{"formula": "monoclinic MoTcCoP₄", "sg": "Cm", "xc": "DFT-r2SCAN", "volume [Å³/atom]": 13.9}
{"formula": "alpha-TiNI", "sg": "Pmmn", "xc": "HSE06+D3", "computed least direct gap [eV]": 0.48, "density [g/cm³]": 5.31, "energy above competing phases [meV/atom]": 32}
{"formula": "monoclinic Ni₂TaTe₂", "sg": "C2/m", "xc": "r2SCAN+rVV10", "net magnetic moment [μB/atom]": 0.00}
{"formula": "orthorhombic TeO₂Cl₂", "sg": "Cmce", "xc": "r2SCAN+D4", "formation energy [eV/atom]": -0.74}
{"formula": "tetragonal Li₃PdTl₂", "sg": "P4/mmm", "xc": "DFT-r2SCAN", "energy above competing phases [meV/atom]": 36}
{"formula": "cubic Cs₂CeBr₆", "sg": "Fm3̄m", "xc": "r2SCAN+rVV10", "formation energy [eV/atom]": -1.99}
{"formula": "orthorhombic CsYZnSe₃", "sg": "Cmcm", "case": "element: Cs", "xc": "DFT-PBEsol", "lowest frequency by PBEsol among the optical phonons at the zone's centre and the waves that double the cell [cm⁻¹]": 15}
{"formula": "PbSbO2Br", "sg": "Cmcm", "xc": "r2SCAN+rVV10", "hole mass in the heaviest direction [mₑ]": 1.81, "holes' distance to the next band at their edge [eV]": 0.38, "electrons' least distance to the next band, among the states near their edge [eV]": 0.36, "holes' least distance to the next band, among the states near their edge [eV]": 0.00}
{"formula": "rucklidgeite (PbBi₂Te₄)", "sg": "R3̄m", "xc": "rev-vdW-DF2", "formation energy [eV/atom]": -0.28, "measured": "formation enthalpy = -168.5 kJ/mol (298 K)"}
{"formula": "LiGaGeSe4", "sg": "I-4", "xc": "r2SCAN+rVV10", "net magnetic moment [μB/atom]": 0.00}
{"formula": "tetragonal Lu₅Ni₂Sb", "sg": "I4/mcm", "xc": "r2SCAN+rVV10", "spin polarisation of the current, negative for the minority spin [%]": 0.0, "root-mean-square Fermi velocity [10⁵ m/s]": 2.25, "lowest plasma frequency of any direction [eV]": 1.99, "resistivity times mean free path [10⁻¹⁶ Ω m²]": 26.7, "resistivity times mean free path, along the best axis [10⁻¹⁶ Ω m²]": 23.2, "resistivity times mean free path, along the worst axis [10⁻¹⁶ Ω m²]": 28.9}
{"formula": "Rb2Pb2O3", "sg": "I213", "xc": "at 0 K, r2SCAN", "largest clamped Pockels coefficient r [pm/V]": 0.84, "clamped n³r in the best direction [pm/V]": 7.7, "largest clamped n³r over the permittivity along the field [pm/V]": 0.87}
{"formula": "hexagonal SrTl₂", "sg": "P6₃/mmc", "xc": "DFT-r2SCAN", "net magnetic moment [μB/atom]": 0.00}
{"formula": "Hf3Pb", "sg": "I4/mmm", "xc": "DFT-r2SCAN", "plasma energy in r2SCAN [eV]": 3.94, "resistivity at 300 K of a square wire 8 nm wide in r2SCAN [μΩ cm]": 53.6, "phonon-limited resistivity at 77 K by Ziman's formula in r2SCAN [μΩ cm]": 7.69, "rise of the phonon-limited resistivity with temperature at 300 K in r2SCAN [% per K]": 0.35, "Drude lifetime of the electrons at 300 K in r2SCAN [fs]": 8.3, "ratio of the highest to the lowest resistivity by direction in r2SCAN": 1.27}
{"formula": "Pb3GeS4", "sg": "P213", "xc": "r2SCAN+rVV10", "lowest optical vibration [cm⁻¹]": 25, "highest vibration at Γ, with the longitudinal shift [cm⁻¹]": 312}
{"formula": "hexagonal NaLiCO₃", "sg": "P6̄c2", "xc": "HSE06+D3", "computed band gap [eV]": 6.02}
{"formula": "orthorhombic ScBeZn", "sg": "Imma", "xc": "isotropic Eliashberg theory in PBEsol", "superconducting temperature by isotropic Eliashberg theory [K]": 1.8}
{"formula": "tetragonal AgAl₂PSe₂", "sg": "I4̄m2", "case": "temperature: 300, doping: 19", "xc": "a constant relaxation time in r2SCAN with spin-orbit coupling", "Seebeck coefficient with 10¹⁹ electrons per cm³ at 300 K from the bands alone [μV/K]": -164, "Seebeck coefficient with 10¹⁹ holes per cm³ at 300 K from the bands alone [μV/K]": 482}
{"formula": "Li4CrO5", "sg": "C2/c", "xc": "Boltzmann equation in r2SCAN", "share of the lattice thermal conductivity that is tunnelling between modes at 300 K by the Boltzmann equation in r2SCAN [%]": 8, "mean lattice thermal conductivity in r2SCAN at 300 K [W/(m K)]": 7.6, "ratio of the best direction's lattice thermal conductivity to the worst's at 300 K by the Boltzmann equation in r2SCAN": 2.15, "lattice thermal conductivity in its worst direction at 300 K by the Boltzmann equation in r2SCAN [W/(m K)]": 5.43, "mean width of the phonons, as a share of their frequency, at 300 K by the Boltzmann equation in r2SCAN [%]": 2.7}
{"formula": "monoclinic KI₂O₅F", "sg": "P2₁", "xc": "r2SCAN+rVV10", "volume [Å³/atom]": 18.1}
{"formula": "monoclinic InGa₃O₆", "sg": "Cm", "xc": "r2SCAN+rVV10", "remark": "without LO-TO splitting", "highest zone-center phonon frequency [cm-1]": 745}
{"formula": "KLa2CuTeS3", "sg": "R3m", "xc": "DFT-r2SCAN", "volume [Å³/atom]": 28.0}
{"formula": "orthorhombic YMoB₂", "sg": "Pnma", "xc": "DFT-r2SCAN", "formation energy [eV/atom]": -0.47}
{"formula": "monoclinic SbAsO₄", "sg": "P2₁/m", "xc": "DFT-r2SCAN", "volume [Å³/atom]": 15.3, "measured": "volume = 14.65 Å³/atom (diffraction)"}
{"formula": "hexagonal Ta₂GeC", "sg": "P6₃/mmc", "xc": "DFT-r2SCAN", "computed band gap [eV]": 0.00}
{"formula": "CsCl-type PdCu", "xc": "DFT-r2SCAN", "formation energy [eV/atom]": -0.12, "measured": "formation enthalpy = -25.3 kJ/mol, or -0.131 eV/atom"}
{"formula": "rhombohedral Bi₄Te₅S", "sg": "R3̄m", "case": "temperature: 300", "xc": "Boltzmann equation in PET-MAD (on a structure that the potential relaxed and DFT didn't)", "mean lattice thermal conductivity at 300 K by the Boltzmann equation in a learned potential [W/(m K)]": 1.40, "mean lattice thermal conductivity with one isotope of each element at 300 K by the Boltzmann equation in a learned potential [W/(m K)]": 1.40, "mean width of the phonons, as a share of their frequency, at 300 K by the Boltzmann equation in a learned potential [%]": 4.0, "free path beyond which half of the heat is carried at 300 K by the Boltzmann equation in a learned potential [nm]": 27.5}
{"formula": "Cs2NaBAs2", "sg": "C2/m", "xc": "r2SCAN+rVV10", "volume [Å³/atom]": 33.4}
{"formula": "cubic RbSrAs", "sg": "F4̄3m", "xc": "DFT-HSE06", "formation energy [eV/atom]": -0.72}
{"formula": "YInP2Se6", "sg": "P21", "xc": "DFT-r2SCAN", "net magnetic moment [μB/atom]": 0.00}
{"formula": "orthorhombic YSi", "sg": "Pnma", "xc": "DFT-r2SCAN", "density [g/cm³]": 3.93, "energy above competing phases [meV/atom]": 117, "cohesive energy [eV/atom]": 5.18, "states at Fermi level [per eV per atom]": 0.28, "measured": "YSi (BCr type, Cmcm): density = 4.54 g/cm³"}
{"formula": "LiSiC", "sg": "P-3m1", "xc": "r2SCAN+rVV10", "formation energy [eV/atom]": -0.15}